PET-OMAD-S (machine-learned potential) run on GeSiN2O (space group P21), +1% uniaxial strain along [010] finished: elastic strain energy = 1.074 meV atom⁻¹, applied uniaxial stress (σ > 0 for tension) = 2.658 GPa
MS2 run on ZrSiO4 (space group F-43m) finished: V/N = 23 A^3/atom; vs observed: ZrSiO4 (I41/amd): volume 10.93 Å³/atom (diffraction)